| formula | symmetry | system | theory | theoretical smallest direct gap [eV] | experiment |
|---|---|---|---|---|---|
| orthorhombic SiP2 | Pnma | atomically thin sheet, N = 3 layers | rVV10 | 1.322 | bulk SiP2 (orthorhombic layered, Pnma): smallest direct gap = 2.26 eV (polarisation-resolved reflectance contrast) |